Computed values

tetradymite-type Sb2SeTe2, -1.5% uniaxial strain along [11-20] by PBE+D3(BJ) (remark: without LO-TO splitting) -> highest Γ-point phonon frequency 182 cm^-1; vs experiment: unstrained Sb2SeTe2 (rhombohedral tetradymite-type, R-3m): highest zone-centre phonon = 168 cm⁻¹ (300 K, polarised micro-Raman)
Li2TaPO6 (space group R3) by DFT (PBEsol) -> electron effective mass m* 1.34 mₑ
GaAl5P6 (space group Cm) by DFT (r2SCAN) -> ⟨d⟩ from the P site to its 4 NNs 2.368 angstrom
NaCrO2 (space group C2/m), +1.12% shear strain between [010] and [001] by DFT (PBE) -> computed electronic band gap 1.65 eV
SnSi5C6 (space group Pm), -1.5% biaxial strain in the (001) plane by DFT (PBEsol) -> a 5.401 angstrom, lattice parameter b 3.114 angstrom, unit cell dimension c 7.783 angstrom, volumetric mass density 4.201 g/cm^3, mean nearest-neighbor separation 1.887 angstrom, minimum first-shell coordination distance d_min of C 1.821 angstrom
chalcopyrite AgGaS2 (space group I-42d) by DFT (PBEsol) -> elastic stiffness constant C33 85.53 GPa, elastic stiffness constant C44 26.95 GPa, Hill-averaged Poisson ratio 0.363, polycrystalline longitudinal sound velocity 4.608 km/s, polycrystalline transverse sound velocity 2.137 km/s, Debye temperature ΘD from the average sound velocity 260.1 K; vs experiment: C33 = 75.8 GPa (tetragonal, single crystal, 298 K), C44 = 24.1 GPa (chalcopyrite, Brillouin scattering), Poisson's ratio = 0.37, Debye temperature = 255 K (T -> 0 K)
trigonal AuAlSe2 (space group P3m1, trigonal), on the lattice of AuGaSe2 by DFT (PBE) -> mean nearest-neighbor separation 2.481 angstrom, ⟨d⟩ from the Al site to its 4 NNs 2.564 angstrom
tetragonal Na4LiF5 (space group I4/mmm, tetragonal), +2% biaxial strain in the (001) plane, other dimensions held by PET-MAD-S 1.6 (machine-learned potential) -> strain energy 3.762 meV/atom, mean in-plane stress σ∥ (positive = tensile) 2.469 GPa
TaHfC2 (space group P4/mmm) by DFT (r2SCAN) -> V/N 11.7 Å^3/atom
tetragonal Sr2TiFeO6 (space group P4/mmm, tetragonal), on the lattice of Sr2RuFeO6 by rVV10 -> computed electronic band gap 0.00 eV
tetragonal LuPtSn2 (space group P4/mmm, tetragonal) by DFT (PBE) (remark: doubtful: it includes the strain energy of another functional's geometry) -> enthalpy of formation -0.55 eV per atom
rhombohedral Bi3InS3Se3 (space group R3m, rhombohedral), -1% biaxial strain in the (001) plane by PBE0 -> computed direct band gap 1.650 eV